* Rh2GeAs (space group Pmc21): MACE-MPA-0 (machine-learned potential) formation energy -0.54 eV/atom
* NbBiO$_4$ (space group Cmc2$_1$), uniaxial [100] strain of -2%: PBEsol volume 13.7 Å³/atom; vs measured: unstrained NbBiO4 (P-1): volume 13.55 Å³/atom (diffraction)
* MnGe$_7$SeTe$_7$ (space group Cm): r2SCAN formation energy -0.10 eV/atom
* chalcopyrite ZnGeP$_2$ (space group I$\bar{4}$2d), (110) in-plane biaxial strain of -1%: GAM (remark: doubtful) mean electron effective mass 0.26 m_e
* NiRaCl$_6$ (space group R$\bar{3}$m): PBEsol elastic constant C44 8.11 GPa, Poisson's ratio (Hill average) 0.340, longitudinal speed of sound in a polycrystal 3.023 km/s, transverse speed of sound in a polycrystal 1.489 km/s, elastic Debye temperature 172.8 K
* TeSe (space group P1), uniaxial [100] strain of -1%: PBEsol+D3(BJ) (remark: doubtful: the step to a band edge, which was taken from another method's bands, may not hold here) calculated smallest direct gap 0.812 eV; vs measured: unstrained Se0.5Te0.5 (alloy, P3121): optical gap 0.75 eV (approximate, nominal composition, optical absorption)
* In$_4$ZnMgO$_8$ (space group Amm2): r2SCAN median energy of the optical transitions 8.184 eV
* Sc4BSb2 (space group I4/mmm): PBEsol lowest optical phonon at the zone centre (negative if imaginary) 90.16 cm⁻¹
* Ag$_2$LaO$_4$ (space group I4$_1$/a), (001) biaxial strain, ε$_∥$ = +1.5%, ε$_⊥$ = 0: PBEsol energy relative to the unstrained cell 4.306 meV/atom, mean in-plane stress, positive in tension 3.701 GPa
* Au$_3$Ni$_4$Cr (space group I4/mmm): PET-OMat-S (machine-learned potential) formation energy 0.09 eV/atom
* PbSn$_3$Ru$_2$ (space group Fmm2): r2SCAN density of states within about 0.2 eV of the Fermi level 0.666 states/eV per atom, shear modulus (Hill average) 61.36 GPa, Young's modulus (Hill average) 157.8 GPa, Poisson's ratio (Hill average) 0.286, longitudinal speed of sound in a polycrystal 4.409 km/s, transverse speed of sound in a polycrystal 2.415 km/s
* Fe$_4$ReTi (space group F$\bar{4}$3m): r2SCAN calculated band gap 0.00 eV
* BiNiNb$_2$ (space group P2$_1$/m): AM05 density of states within about 0.2 eV of the Fermi level 0.851 states/eV per atom
* InCo4NiSe8 (space group F-43m): r2SCAN volume 18.6 Å³/atom
* MgCd$_2$Se$_2$Te (space group P3m1): WC mean electron effective mass 0.09 m_e
* Mn$_4$Sr$_2$Si$_3$Ge (space group Amm2): BEEF-vdW (remark: doubtful: it includes the strain energy of another functional's geometry) formation energy -0.31 eV/atom
* Al$_3$Ga$_2$InAs$_6$ (space group P3m1), uniaxial [11$\bar{2}$0] strain of -0.8%: r²SCAN+D3(BJ) hole mass (harmonic mean over directions) 0.270 m_e
* PtPd$_3$Mo$_4$ (space group Fmm2): r2SCAN formation energy -0.09 eV/atom
* C$_7$H$_6$N$_4$Te$_3$ (space group P$\bar{1}$): r²SCAN+D3(BJ) calculated band gap 1.12 eV
* ZnAg3 (space group Pm-3m): PBEsol density 10.10 g/cm³, mean distance to the nearest neighbour 2.828 Å, lattice constant a 3.999 Å, mean distance from the Zn site to its 12 nearest neighbours 2.828 Å
* W$_2$Sn$_2$S$_3$Se$_5$ (space group P3m1): r²SCAN+rVV10 lattice constant a 3.568 Å, lattice constant c 24.37 Å, density 6.772 g/cm³, mean distance to the nearest neighbour 2.559 Å
* WTl$_4$O$_5$ (space group I4): HSE06 calculated band gap 2.66 eV
* C$_5$H$_4$N$_2$Se$_2$ (space group P2$_1$/m): SevenNet-0 (machine-learned potential) (remark: doubtful: it includes the strain energy of another functional's geometry) formation energy 0.03 eV/atom
* PbMg$_3$SrN$_4$ (space group P1), Cm-ordered, unlike-pair fraction 36%: HSE06 (remark: doubtful: a label or description may not fit the structure that was computed) calculated band gap 1.47 eV